Calculated properties

crystal  symmetry  case  theory  remark  result  experimental value
B32 AlLi  -  (001)-plane biaxial strain: +1%  DFT (PBEsol)  doubtful  resistivity from phonons at 300 K (in the basal plane) 30.59 μΩ cm; resistivity from phonons at 300 K (along c) 37.96 μΩ cm  unstrained AlLi (Fd-3m): resistivity 21 μΩ cm (295 K)
In2Li3  R-3m  -  DFT (r2SCAN)  -  resistivity from phonons at 300 K (in the basal plane) 10.51 μΩ cm; resistivity from phonons at 300 K (along c) 16.17 μΩ cm; electron-phonon coupling constant λ 0.326; electrons' mean free path at 300 K 14.75 nm  -
NbVCN  P3m1  -  DFT (r2SCAN)  -  resistivity from phonons at 300 K (in the basal plane) 27.84 μΩ cm; resistivity from phonons at 300 K (along c) 32.02 μΩ cm; electron-phonon coupling constant λ 0.597; electrons' mean free path at 300 K 3.947 nm  -
PtCu  P-6m2  -  DFT (r2SCAN)  -  resistivity from phonons at 300 K (in the basal plane) 3.543 μΩ cm; resistivity from phonons at 300 K (along c) 7.524 μΩ cm; electron-phonon coupling constant λ 0.190; electrons' mean free path at 300 K 19.96 nm  -
Pt2In3  P-3m1  -  DFT (PBEsol)  -  resistivity from phonons at 300 K (in the basal plane) 8.358 μΩ cm; resistivity from phonons at 300 K (along c) 15.22 μΩ cm; electron-phonon coupling constant λ 0.221; electrons' mean free path at 300 K 19.17 nm  -
Cu  -  under biaxial strain of -2.4% in the (001) plane, other dimensions fixed  DFT (PBEsol)  -  resistivity from phonons at 300 K (in the basal plane) 1.470 μΩ cm; resistivity from phonons at 300 K (along c) 1.465 μΩ cm; electron-phonon coupling constant λ 0.108; electrons' mean free path at 300 K 44.58 nm  unstrained Cu (Fm-3m): electron–phonon coupling constant 0.08 (femtosecond pump-probe reflectivity); unstrained Cu (cubic, Fm-3m): resistivity 1.68 μΩ cm (293 K); unstrained Cu (fcc, Fm-3m): resistivity 1.72 μΩ cm (293 K)
TiScN2  P4/mmm  periodic 1/1 multilayer  DFT (r2SCAN)  -  resistivity from phonons at 300 K (in the basal plane) 22.87 μΩ cm; resistivity from phonons at 300 K (along c) 15.19 μΩ cm; electron-phonon coupling constant λ 0.552; electrons' mean free path at 300 K 5.569 nm  -
RuRh  P-3m1  -  DFT (PBEsol)  -  resistivity from phonons at 300 K (in the basal plane) 7.821 μΩ cm; resistivity from phonons at 300 K (along c) 11.62 μΩ cm; electron-phonon coupling constant λ 0.443; electrons' mean free path at 300 K 6.741 nm  -